First-principles data

| Formula | Space group | System | Functional | Remark | Result | observed |
|---|---|---|---|---|---|---|
| AlGa₃N₂As₂ | P3m1, No. 156 | external pressure of 10 GPa | DFT-PBE | - | density of states within about 0.2 eV of the Fermi energy 0.134 states/eV per atom | - |
| Ti2SiGe | Pmmm | -0.75% biaxial strain in the (001) plane | DFT-PBE | - | mean atomic volume 16 A^3/atom | - |
| MnGeO₃ | R3̄, No. 148 | in the unit cell of MnSnO₃ | DFT-PBEsol | - | effective mass of electrons 0.22 mₑ | - |
| molybdenum nitride (MoN) | I4/mmm, No. 139 | - | optB86b-vdW | - | avg. Fermi velocity vF 4.870 10⁵ m/s | - |
| rock-salt NiO | - | (110) in-plane biaxial strain of -1.6% | MACE-MPA-0 (machine-learned potential) | not the ground state | mean atomic volume 9 A^3/atom | unstrained NiO (Fm-3m): volume 9.12 Å³/atom (diffraction) |
| SiGe | P6₃/mmc, No. 194 | - | DFT (LDA) | - | E_form 0.3 eV/atom | - |
| Mo₃WSe₃Te₅ | Pm, No. 6 | - | DFT-PBE | doubtful: it includes the strain energy of another functional's geometry | E_form -0.3 eV/atom | - |
| Co₃Ti₃Ge₂Si | P6̄2m, No. 189 | (0001) in-plane biaxial strain of -1.5% | DFT-PBEsol | - | mean atomic volume 13 A^3/atom | - |